{"compound": "antifluorite potassium sulfide", "method": "HSE06+D3", "lattice parameter along the a axis [Å]": 7.239, "lab value": "a = 7.406 Å (anti-fluorite, 298 K)"}
{"compound": "SnCu₂Tl₂S₄", "space_group": "Ibam", "method": "hybrid DFT (HSE06)", "calculated lowest direct bandgap [eV]": 1.75}
{"compound": "rock-salt EuS", "space_group": "Fm-3m", "method": "HSEsol", "K0 [GPa]": 55, "lab value": "bulk modulus 61.5 GPa (NaCl-type (B1), X-ray diffraction under pressure)"}
{"compound": "CdBi₂S₄", "space_group": "C2/m", "method": "vdW-DF3-opt2", "calculated band-gap energy [eV]": 1.2}